Calculated properties

Compound & Space group & System & Functional & Volume per atom [Å3/atom] & measured \\
\hline
GaLi$_{3}$N$_{2}$ & No. 141 & - & PET-OMat-S+D3(BJ) (machine-learned potential) & 10.9 & GaLi3N2 (Ia-3): volume 9.20 Å³/atom (diffraction) \\
WTaCSi & R3m & - & LDA & 13.2 & - \\
Cu2Ni3Sn2 & Cm & -1.2% biaxial strain in the (100) plane & GGA-PBE & 15.4 & - \\
PtTiSi & No. 62 & +1% biaxial strain in the (001) plane & MACE-MPA-0 (machine-learned potential) & 15.2 & - \\